First-principles data

DFT (PBEsol) run on GeSiS4 [I-4] (remark: without LO-TO splitting) finished: highest zone-center phonon frequency = 523 cm-1
PET-OMat-S+D3(BJ) (machine-learned potential) run on Al2TeSe [R3m] (remark: without LO-TO splitting) finished: highest zone-center phonon frequency = 443 cm-1
PET-OMAD-S (machine-learned potential) run on ZrTiSi2 (zirconium titanium silicide) [Cmmm] (remark: without LO-TO splitting) finished: highest zone-center phonon frequency = 358 cm-1
PET-OMAD-S (machine-learned potential) run on InSn2N (indium tin nitride) [P6_3/mmc] (remark: without LO-TO splitting) finished: highest zone-center phonon frequency = 187 cm-1
MACE-MPA-0 (machine-learned potential) run on CdZnCl4 (cadmium zinc chloride), two-dimensional structure (remark: without LO-TO splitting) finished: highest zone-center phonon frequency = 233 cm-1
PBE+D3(BJ) run on InGaTe2 [R3m] (remark: without LO-TO splitting) finished: highest zone-center phonon frequency = 244 cm-1
DFT (PBEsol) run on L12 NbRu3 [Pm-3m] (remark: without LO-TO splitting) finished: highest zone-center phonon frequency = 209 cm-1
MACE-MPA-0 (machine-learned potential) run on BiAlSe3 (bismuth aluminum selenide) [R3c] (remark: without LO-TO splitting) finished: highest zone-center phonon frequency = 239 cm-1
optB88-vdW run on boron nitride [Fmm2], -3.6% biaxial strain in the (010) plane, other dimensions held (remark: without LO-TO splitting) finished: highest zone-center phonon frequency = 1569 cm-1; vs expt.: unstrained BN (hexagonal, AA' stacking, P63/mmc): highest zone-centre phonon = 1366 cm⁻¹ (Raman spectroscopy)
DFT (PBE) run on intermetallic MoAg [Cmmm] (remark: without LO-TO splitting) finished: highest zone-center phonon frequency = 197 cm-1
SevenNet-l3i5 (machine-learned potential) run on intermetallic TiTaCo6 [P4/mmm] (remark: without LO-TO splitting) finished: highest zone-center phonon frequency = 257 cm-1
DFT (PBEsol) run on BaS2 [C2/c], +2% biaxial strain in the (001) plane (remark: without LO-TO splitting) finished: highest zone-center phonon frequency = 456 cm-1; vs expt.: BaS2 (C2/c): highest zone-centre phonon = 474 cm⁻¹ (nanostructure, Raman)
GFN1-xTB (tight binding) run on zirconium disulfide, two-dimensional structure, -1% biaxial strain in its plane (remark: without LO-TO splitting) finished: highest zone-center phonon frequency = 292 cm-1
PET-OMat-S (machine-learned potential) run on HgZnS2 [P3m1], on the lattice of HgZnSe2 (remark: without LO-TO splitting) finished: highest zone-center phonon frequency = 245 cm-1
PET-MAD-S 1.6 (machine-learned potential) run on intermetallic In5Sn7 [I4mm] (remark: without LO-TO splitting) finished: highest zone-center phonon frequency = 149 cm-1
DFT (PBEsol) run on CuPt-ordered Ga2PAs [R3m], +3% uniaxial strain along [0001] (remark: without LO-TO splitting) finished: highest zone-center phonon frequency = 343 cm-1